Simulation summary

Calculations on ordered AlP$_{0.5}$Sb$_{0.5}$ (R3m) with GW (G₀W₀@PBE) yield a calculated E$_{gap}$ of 1.16 eV.
With GGA-PBEsol, we obtain for Li$_2$NbBiO$_6$ (R$\bar{3}$) (+0.8% biaxial strain in the (0001) plane) a calculated E$_{gap}$ of 1.43 eV.
With HSE06@PBE, we obtain for Mg2SnSiN4 (I-4) (+3% biaxial strain in the (001) plane) a calculated E$_{gap}$ of 3.24 eV.
With GGA-PBEsol, we obtain for Pt3Zn3In2 (Pmm2) a DOS within ~0.2 eV of E$_F$ of 0.310 states/eV per atom.
Calculations on ordered Mg$_{0.5}$Zn$_{0.5}$Se (P3m1) (+1.5% uniaxial strain along [11-20]) with GGA-PBE yield a total (electronic + ionic) dielectric constant of 9.2.
With rev-vdW-DF2, we obtain for a sheet of SnZrS2Te2 a DOS within ~0.2 eV of E$_F$ of 0.288 states/eV per atom.
With PBE+D3(BJ), we obtain for ordered W$_{0.5}$Mo$_{0.5}$Se$_2$ (P$\bar{6}$m2) (+2% biaxial strain in the (0001) plane, other dimensions held) a hole conductivity effective mass (directional harmonic mean) of 0.798 m0, an E(ε) − E(0) of 10.66 meV/atom and an average in-plane stress (tensile positive) of 4.268 GPa.
Calculations on MgAg$_2$ (Cmcm) with PW91 yield a DOS within ~0.2 eV of E$_F$ of 0.324 states/eV per atom.
Calculations on TiZn (R-3m) with GGA-PBE yield a B$_0$ of 93 GPa.
With GGA-PBEsol, we obtain for Ruddlesden-Popper Sr2ZrO4 (I4/mmm) a lowest optical phonon frequency at Γ (imaginary shown as negative) of -47.10 cm⁻¹, an average electronic part of the relative permittivity of 4.265, a static refractive index n(0) averaged over directions of 2.065 and a birefringence (n$_e$ − n$_o$) of 0.029.
With SevenNet-l3i5 (machine-learned potential), we obtain for Mn$_6$AuGaC$_2$ (P4/mmm) an isotropic shear modulus μ (Hill approximation) of 25.74 GPa, an isotropic Young's modulus in the Voigt–Reuss–Hill (VRH) scheme of 73.54 GPa, an elastic stiffness coefficient c$_{11}$ of 251.6 GPa, an elastic stiffness coefficient c$_{12}$ of 138.4 GPa, an elastic stiffness coefficient c$_{13}$ of 112.5 GPa and an elastic stiffness coefficient c$_{33}$ of 320.0 GPa.
With GFN1-xTB (tight binding), we obtain for wurtzite germanium carbide (P6$_3$mc) (started as wurtzite) a ΔE relative to P3m1 of 6.39 meV/atom.
Calculations on HfGeSi$_2$O$_8$ (R3m) with GGA-PBE yield a mass density of 2.843 g/cm^3, a mean nearest-neighbour distance of 1.657 Å, a lattice constant a of 5.602 Å, a lattice parameter c of 28.06 Å and an average nearest-neighbor distance at the 4-coordinate Hf site of 1.919 Å.
Calculations on orthorhombic ReMo2TaS8 (#25) (+1% (010) biaxial strain) with LDA yield a hole conductivity effective mass (directional harmonic mean) of 0.647 m0.
With GGA-PBEsol, we obtain for PdPb2 (I4/mcm) (at 0.5 GPa) a DOS within ~0.2 eV of E$_F$ of 0.487 states/eV per atom and a melting temperature of 760.3 K. Measurements on PdPb2 (I4/mcm) at ambient pressure find a melting point of 735 K.
With LDA, we obtain for rock-salt potassium bromide (Fm$\bar{3}$m) (at 1 GPa) a hole conductivity effective mass (directional harmonic mean) of 1.005 m0.